HSE06 run on ordered Ga₀.₇₅Al₀.₂₅N in Pm finished: calculated minimum vertical gap between the valence and conduction bands = 3.76 eV, calculated fundamental gap including spin–orbit effects = 3.76 eV; vs experimental value: Ga0.75Al0.25N (alloy): optical gap 4.2 eV (film, nanostructure, 10 K, approximate absorption edge, waveguide layer in GaN quantum dot heterostructure, photoluminescence excitation); Ga0.75Al0.25N (alloy, P63mc): band gap 3.95 eV (film, 106 nm, 300 K, spectroscopic ellipsometry)
r2SCAN+rVV10 run on orthorhombic SrRuO₃(010)/orthorhombic SiB₃(110) finished: d_min (film–substrate) = 1.38 Å, potential step due to the interface dipole = 0.340 eV
r2SCAN+rVV10 with HSE06 band edges run on InSe(0001) [P6₃/mmc] with a tetragonal ZrGeO₄(001) overlayer finished: band offset VBM(ZrGeO₄) − VBM(InSe) = -3.17 eV, band offset CBM(ZrGeO₄) − CBM(InSe) = 1.53 eV
r2SCAN+rVV10 run on I4/mmm Na2HgO2(001) on P42/mnm SnO2(110), fit 2 finished: work of separation = 0.678 J m-2, d_min (film–substrate) = 2.41 Å, potential step due to the interface dipole = -2.52 eV
r2SCAN+rVV10 with HSE06 band edges run on monoclinic TaON(100) with a tetragonal K₂PtCl₄(001) overlayer finished: band offset VBM(K₂PtCl₄) − VBM(TaON) = 2.12 eV, band offset CBM(K₂PtCl₄) − CBM(TaON) = 2.12 eV
r2SCAN run on AlTa gate electrode on a-Al₂O₃ (remark: a learned potential made the glass; this method failed a lab check: effective work function on HfO₂) finished: EWF = 3.77 eV
r2SCAN+rVV10 with HSE06 band edges run on cubic ZrOS(110) with an orthorhombic Bi₂S₃(100) overlayer finished: band offset VBM(Bi₂S₃) − VBM(ZrOS) = 0.393 eV, band offset CBM(Bi₂S₃) − CBM(ZrOS) = -1.46 eV
HSE06 with r2SCAN's spin-orbit shift run on PtSe₂/WSi₂N₄ heterobilayer finished: calculated energy gap of WSi₂N₄ = 2.73 eV, calculated energy gap of PtSe₂ = 1.74 eV
r2SCAN+rVV10 run on tetragonal CoPt(101)/cubic Pd(111) finished: work of separation = 4.31 J m-2, d_min (film–substrate) = 2.63 Å, work function of CoPt minus that of Pd = -0.369 eV
HSE06 with spin–orbit coupling run on interface of InP with AlSb grown on InAs₀.₃₇₅P₀.₆₂₅(001) finished: band offset CBM(AlSb) − CBM(InP) = 0.720 eV, band offset VBM(InP) − VBM(AlSb) = -0.761 eV, calculated energy gap of InP = 1.25 eV, calculated energy gap of AlSb = 1.21 eV
r2SCAN+rVV10 with HSE06 band edges run on CdCl₂/Bi₂Se₃ heterobilayer finished: band offset CBM(CdCl₂) − CBM(Bi₂Se₃) = 1.86 eV
HSE06 with spin–orbit coupling run on Ge/Si0.25Ge0.6875Sn0.0625 on Si(110) finished: band offset CBM(Si₀.₂₅Ge₀.₆₈₇₅Sn₀.₀₆₂₅) − CBM(Ge) = -0.165 eV, calculated energy gap of Ge = 0.173 eV
r2SCAN+rVV10 run on cubic CsPbCl₃(100)/cubic NaCl(100) finished: work of separation = 0.345 J m-2, d_min (film–substrate) = 2.96 Å, potential step due to the interface dipole = 0.0911 eV
r2SCAN+rVV10 run on cubic Cu(100)/tetragonal MnF₂(100) finished: d_min (film–substrate) = 2.07 Å, potential step due to the interface dipole = -0.860 eV
r2SCAN+rVV10 run on Im-3m Ta(110) on P-3m1 SnS2(0001) (remark: this method failed a lab check: work of separation) finished: work of separation = 3.74 J m-2
r2SCAN+rVV10 run on Imma BaAg2(112) on P212121 Ag2SiO3(011) (remark: this method failed a lab check: work of separation) finished: work of separation = 2.23 J m-2